{"compound": "rutile VO2", "space_group": "P42/mnm", "method": "PBEsol+SOC", "total magnetic moment per atom [μ_B/atom]": 0.33}
{"compound": "Zr₂SSeTe₂", "space_group": "P3m1", "system": "uniaxial strain ε = +1% along [112̄0]", "method": "r2SCAN+D3(BJ)", "atomic volume [Å³/atom]": 27.7}
{"compound": "Ta₂NbAsP₂", "space_group": "Cc", "method": "PET-MAD-S 1.6 (machine-learned potential)", "atomic volume [Å³/atom]": 16.3}
{"compound": "Nb₂Ag intermetallic", "space_group": "I4/mmm", "method": "AM05", "remark": "doubtful", "Fermi velocity averaged over the Fermi surface [10⁵ m/s]": 5.153}
{"compound": "barium vanadium fluoride BaVF₆", "space_group": "R3̄m", "method": "AM05", "total magnetic moment per atom [μ_B/atom]": 0.12}
{"compound": "KRbH2F4", "space_group": "I422", "method": "PBE0", "calculated band gap Eg [eV]": 9.77}
{"compound": "PdIn intermetallic", "space_group": "P6/mmm", "method": "DFT (r2SCAN)", "electron-phonon resistivity at 300 K [uOhm cm]": 11.0}
{"compound": "ZrCdCu intermetallic", "space_group": "P6̄m2", "method": "DFT-PBEsol", "density of states N(E) averaged over approximately EF ± 0.2 eV [states/eV per atom]": 0.552, "Fermi velocity averaged over the Fermi surface [10⁵ m/s]": 4.357, "polycrystalline shear modulus in the Voigt-Reuss-Hill approximation [GPa]": 45.27, "VRH Young's modulus [GPa]": 119.8, "C11 [GPa]": 205.4, "C12 [GPa]": 86.99}
{"compound": "AsSCl", "space_group": "P6₃mc", "method": "r2SCAN+D3(BJ)", "atomic volume [Å³/atom]": 22.3}
{"compound": "rocksalt titanium carbide", "space_group": "Fm3̄m", "system": "uniaxial strain ε = +1.5% along [001]", "method": "HSE03", "atomic volume [Å³/atom]": 10.1, "experiment": "unstrained TiC (Fm-3m): volume 10.13 Å³/atom (diffraction)"}
{"compound": "calcium pyrovanadate (Ca₂V₂O₇)", "space_group": "C2/m", "method": "DFT (r2SCAN)", "static εr": 8.9}
{"compound": "NaCl-type cadmium sulphide", "system": "-1% isotropic strain within the (110) plane", "method": "HISS", "atomic volume [Å³/atom]": 19.8, "experiment": "unstrained CdS (F-43m): volume 24.81 Å³/atom (diffraction)"}
{"compound": "NaIr₂ intermetallic", "space_group": "Fd3̄m", "method": "MS-PBEl", "atomic volume [Å³/atom]": 16.7}
{"compound": "barium bismuth tantalum oxide Ba₂BiTaO₆", "space_group": "C2/m", "system": "uniaxial strain ε = -1% along [001]", "method": "BEEF-vdW", "strain-induced change in total energy [meV per atom]": 0.852, "uniaxial stress σ (positive in tension) [GPa]": -1.568}
{"compound": "InB4N3P2", "space_group": "Cm", "method": "DFT (LDA)", "atomic volume [Å³/atom]": 9.7}
{"compound": "cesium rubidium gold phosphide Cs₃RbAu₂P₂", "space_group": "Pm", "method": "SevenNet-l3i5 (machine-learned potential)", "atomic volume [Å³/atom]": 36.1}